{"compound": "rhombohedral AlBiO₃", "space_group": "R3c, no. 161", "system": "-2.4% [112̄0] uniaxial strain", "method": "HSE06", "unit cell dimension a [Å]": 5.392, "unit-cell edge length c [Å]": 13.40, "ρ_calc [g/cm^3]": 8.559, "⟨d_NN⟩ [Å]": 1.932, "shortest O–X distance (X in the first shell) [Å]": 1.853, "longest center-to-vertex distance in the O coordination polyhedron [Å]": 2.072, "measured": "unstrained AlBiO3 (R3c): a = 5.375, c = 13.391 Å (powder); unstrained AlBiO3 (perovskite, R3c): density 8.201 g/cm³ (from unit-cell volume)"}
{"compound": "CuMo7", "space_group": "P4/mmm", "method": "r2SCAN", "unit cell dimension a [Å]": 4.425, "unit-cell edge length c [Å]": 6.266, "ρ_calc [g/cm^3]": 9.950, "⟨d_NN⟩ [Å]": 2.702}